Computed values

formula & space group & theory & result & measured \\
\hline
Ni2MnGa & Fm-3m & HSE06+D3 & average volume per atom 12.1 Å^3/atom & - \\
BeAl2O4 & Pnma & r²SCAN & bulk modulus 237 GPa & bulk modulus 240 GPa (single crystal, aggregate average of measured single-crystal elastic constants) \\
huntite-type yttrium aluminium borate & - & vdW-DF2 & calculated band gap 5.33 eV & optical gap 7.29 eV (vacuum-ultraviolet transmission cutoff) \\
rhombohedral Na₂MgC₂O₆ & No. 148 & rVV10 & polycrystalline shear modulus G 39.0 GPa; E (polycrystalline average) 99.7 GPa; ν_iso 0.278; c11 179 GPa; c12 49.4 GPa; c13 34.3 GPa & - \\
β-gallium monosulfide & No. 194 & LDA & average volume per atom 20.6 Å^3/atom & volume 21.57 Å³/atom (diffraction) \\
indium monoantimonide & - & r²SCAN+D4 & formation energy from the elements -0.23 eV/atom & formation enthalpy -30.5 kJ/mol (zincblende, 300 K) \\
haydeeite (Cu₃MgO₆H₆Cl₂) & - & rVV10 & average volume per atom 11.0 Å^3/atom & volume 10.88 Å³/atom (293 K, diffraction) \\
cubic rubidium tetrahydridoborate & No. 216 & r²SCAN+rVV10 & formation energy from the elements -0.46 eV/atom & RbBH4 (Fm-3m): formation enthalpy -246 kJ/mol, or -0.425 eV/atom (298 K) \\